1. ZrSe2 in P-3m1: LDA lowest optical phonon frequency at Γ (imaginary shown as negative) 105.6 cm-1
2. YRbOSe in Pmm2: PBEsol lowest optical phonon frequency at Γ (imaginary shown as negative) 40.13 cm-1
3. anatase TiO2 in I41/amd, -2% biaxial strain in the (100) plane: r2SCAN lowest optical phonon frequency at Γ (imaginary shown as negative) 117.3 cm-1
4. vacancy-ordered double perovskite Cs2SnCl6 in Fm-3m, +2% biaxial strain in the (001) plane: PBE lowest optical phonon frequency at Γ (imaginary shown as negative) 29.65 cm-1, average high-frequency dielectric constant 2.660, long-wavelength index of refraction (isotropic average) 1.631; vs experimental value: unstrained Cs2SnCl6 (Fm-3m): refractive index = 1.672 (powder, at 589 nm, grain immersion in white light)
5. wurtzite aluminium nitride in P6$_3$mc, -1.6% uniaxial strain along [0001]: PBEsol+D3 lowest optical phonon frequency at Γ (imaginary shown as negative) 241.9 cm-1
6. Ag$_3$Mn$_2$La in P6/mmm: MACE-MPA-0 (machine-learned potential) lowest optical phonon frequency at Γ (imaginary shown as negative) 36.53 cm-1
7. Sb2SeTe2, sheet, +2% biaxial strain in its plane: PBE lowest optical phonon frequency at Γ (imaginary shown as negative) 43.09 cm-1
8. MoSTe in R3m, +2.4% biaxial strain in the (0001) plane: rev-vdW-DF2 lowest optical phonon frequency at Γ (imaginary shown as negative) 157.8 cm-1
9. Cs2Pb2F3Br3 in Pmm2: SevenNet-l3i5 (machine-learned potential) lowest optical phonon frequency at Γ (imaginary shown as negative) -138.6 cm-1
10. AlCoAg$_2$ in P4/mmm: EAM (force field) lowest optical phonon frequency at Γ (imaginary shown as negative) 113.2 cm-1
11. tungsten(IV) sulfide, atomically thin sheet, +2% biaxial strain in its plane: PBE lowest optical phonon frequency at Γ (imaginary shown as negative) 275.1 cm-1
12. FeNiC2O6 in R-3: MACE-MPA-0 (machine-learned potential) (remark: not the ground state) lowest optical phonon frequency at Γ (imaginary shown as negative) 165.9 cm-1
13. HfGeO4 in Cmmm: PET-OMat-S (machine-learned potential) lowest optical phonon frequency at Γ (imaginary shown as negative) 113.2 cm-1
14. Cd5SeTe4 in R3m: Stillinger-Weber (force field) lowest optical phonon frequency at Γ (imaginary shown as negative) 31.03 cm-1
15. gallium monosulfide, atomically thin sheet: PBE lowest optical phonon frequency at Γ (imaginary shown as negative) 68.29 cm-1
16. Mo$_3$WZrHf in R3m: PBEsol lowest optical phonon frequency at Γ (imaginary shown as negative) 131.3 cm-1
17. yttrium monoaluminate in R32, +1.2% uniaxial strain along [1-100]: r2SCAN lowest optical phonon frequency at Γ (imaginary shown as negative) 122.3 cm-1
18. Al$_2$GaAsSb$_2$ in Imm2, at 4.5 GPa: PET-OMat-S (machine-learned potential) lowest optical phonon frequency at Γ (imaginary shown as negative) 54.22 cm-1
19. SnGe$_2$Si$_3$N$_8$ in Pm, +2.4% biaxial strain in the (010) plane, other dimensions held: r2SCAN lowest optical phonon frequency at Γ (imaginary shown as negative) 96.13 cm-1, average high-frequency dielectric constant 4.680, long-wavelength index of refraction (isotropic average) 2.163
20. Bi$_2$Ca$_2$Sr$_2$O in Imm2: PBEsol lowest optical phonon frequency at Γ (imaginary shown as negative) 48.81 cm-1
21. ordered W$_{0.25}$Mo$_{0.75}$S$_2$ in Cm: PBE+D3(BJ) lowest optical phonon frequency at Γ (imaginary shown as negative) 35.39 cm-1, average high-frequency dielectric constant 12.74, long-wavelength index of refraction (isotropic average) 3.570
22. TaW3S8 in Pmm2: GFN1-xTB (tight binding) lowest optical phonon frequency at Γ (imaginary shown as negative) 20.90 cm-1
23. SnGe$_2$O$_6$ in C222: MACE-MPA-0 (machine-learned potential) lowest optical phonon frequency at Γ (imaginary shown as negative) -99.21 cm-1
24. In$_3$P$_2$Sb in I$\bar{4}$m2: PBE+D4 lowest optical phonon frequency at Γ (imaginary shown as negative) 35.74 cm-1